DFT results

1. (1 1 0)-oriented rock-salt TiN surface, film thickness 10.4 Å: PW91 computed band gap 0.0 eV; vs lab value: bulk TiN (rock-salt (B1), Fm-3m): band gap 0 eV (a metal, no gap)
2. SiGeO<sub>4</sub> (#65): optB88-vdW computed band gap 2.4 eV
3. TiSiN<sub>2</sub>S (#8): GGA-PBE computed band gap 1.3 eV
4. (11-20)-oriented AlBN<sub>2</sub> surface (#156), film thickness 7.1 Å: r²SCAN computed band gap 3.0 eV
5. hafnium zirconium sulfide Hf<sub>2</sub>ZrS<sub>6</sub> (#12), 2D slab, layer count 2: vdW-DF-C09 computed band gap 0.9 eV
6. Cd2HgF6 (Immm), (100) surface, 7.7 Å film: HSE06@PBE computed band gap 4.1 eV
7. (0 1 0)-oriented M'-YTaO<sub>4</sub> surface (#13), film thickness 16.6 Å: GGA-PBE computed band gap 4.1 eV; vs lab value: YTaO4 (P2/c): optical gap 5.1 eV (at an unstated temperature, from absorption and luminescence, on a powder)
8. alpha-As: LDA (VWN) computed band gap 0.0 eV; vs lab value: As (amorphous): band gap 1.18 eV (300 K)